formula & space group & system & method & remark & computed bandgap energy [eV] & measured \\
\hline
trigonal K$_{1.5}$Na$_{0.5}$CrO$_4$ & - & -1% uniaxial strain along [0001] & DFT-HSE06 & - & 4.24 & - \\
trigonal HfPtSe$_3$Te & P3m1, #156 & - & DFT (LDA) & - & 0.00 & - \\
monoclinic AuCoSe$_4$ & P2$_1$/c, #14 & +1% biaxial strain in the (001) plane & DFT-PBE & - & 0.00 & - \\
trigonal B$_3$N$_2$Sb & P31m, #157 & - & GW (G0W0 from PBE) & - & 1.86 & - \\
PtS2 & P-3m1 & - & SCAN & doubtful: the gap is so narrow that the bands may be crossed or inverted & 0.14 & band gap 0.95 eV (layer-type structure) \\
tetragonal Ca$_2$O$_6$SnTi & P4/mmm, #123 & - & DFT-HSE06 & - & 3.33 & - \\
trigonal AlLaO$_3$ & P3m1, #156 & - & GW (G0W0 from PBE) & - & 3.72 & AlLaO3 (perovskite, R-3c): band gap 5.6 eV \\
orthorhombic As$_2$GaIn$_2$Sb & Imm2, #44 & - & DFT-PBE & - & 0.00 & - \\
tetragonal Ga$_2$Ni$_2$Sn & P4/mbm, #127 & - & DFT-PBE & - & 0.00 & - \\
monoclinic Ge$_7$Si$_6$Sn & C2, #5 & +1% biaxial strain in the (100) plane & HSE06@PBE & - & 0.89 & - \\
cubic ordered BaZr$_{0.5}$Ti$_{0.5}$O$_3$ & Fm$\bar{3}$m, #225 & - & DFT-PBEsol & - & 2.37 & BaZr0.5Ti0.5O3 (alloy, Pm-3m): band gap 3.3 eV (diffuse reflectance) \\
cubic Ba$_2$O$_6$SnTi & Fm$\bar{3}$m, #225 & - & LAK & - & 3.57 & - \\
rhombohedral AgSn & R$\bar{3}$m, #166 & on the lattice of AgAl & DFT-PBEsol & - & 0.00 & - \\
trigonal HfSSe & P3m1, #156 & -0.5% biaxial strain in the (0001) plane & B3PW91 & - & 1.73 & - \\
tetragonal BaHfS$_3$ & P4mm, #99 & - & DFT-PBE & - & 0.72 & - \\
trigonal Ge$_2$SbScTe$_5$ & P3m1, #156 & at 2 GPa & DFT-HSE06 & doubtful: the step to a band edge, which was taken from another method's bands, may not hold here & 0.50 & - \\
tetragonal GeO$_3$Ti & P4mm, #99 & - & GW (G0W0 from PBE) & - & 2.85 & - \\
hexagonal SbZn & P6/mmm, #191 & - & DFT-PBEsol & - & 0.00 & SbZn (Pbca): band gap 0.56 eV \\
rhombohedral ordered Mg$_{0.5}$Zn$_{0.5}$O & R$\bar{3}$m, #166 & R-3m order with 12% unlike pairs & revTPSS & - & 1.50 & Mg0.5Zn0.5O (alloy): band gap 4.5 eV (film, metastable solid solution) \\
1T-S$_2$Sn & - & - & HSE06+D3(BJ) & - & 2.09 & band gap 2.31 eV \\
tetragonal Al$_2$LaO$_6$Y & P4/mmm, #123 & at 5 GPa & DFT-PBEsol & - & 3.11 & - \\
cubic BaO$_3$Ti & Pm$\bar{3}$m, #221 & on the lattice of PbTiO3 & PBE0 & - & 4.04 & unstrained BaO3Ti (Pm-3m): band gap 3.41 eV (thermal gap from high-temperature equilibrium conductivity (above 600 C), conductivity minimum vs PO2) \\
AgLaO2 & R-3m & on the lattice of KLaO2 & HSE06@PBE & - & 2.47 & - \\
orthorhombic Al$_2$AsGaSb$_2$ & Imm2, #44 & - & HSE06@PBE & - & 1.15 & - \\
rhombohedral CuFInN & R3m, #160 & - & PBE+D3(BJ) & - & 0.00 & - \\
tetragonal FeLa$_2$O$_6$Sc & P4/mmm, #123 & at 3 GPa & DFT-PBEsol & - & 0.00 & - \\
orthorhombic GeO$_{10}$Zr$_4$ & Immm, #71 & - & PBE0+D3(BJ)-ATM & - & 3.44 & - \\
monoclinic AgAuIn$_2$Sn$_6$ & C2, #5 & - & PBE+rVV10L & - & 0.00 & - \\
hexagonal C$_6$TaV$_4$W & P$\bar{6}$, #174 & +0.8% biaxial strain in the (0001) plane & DFT-r2SCAN & - & 0.00 & - \\
cubic Br$_3$CsTl & Fm$\bar{3}$m, #225 & - & GLLB-SC & - & 0.81 & - \\
orthorhombic IIn & Cmcm, #63 & at 6 GPa & HSE06@PBE & - & 0.63 & - \\
tetragonal Au$_2$BaMn & P4/mmm, #123 & +0.5% biaxial strain in the (110) plane & DFT-PBEsol & - & 0.00 & - \\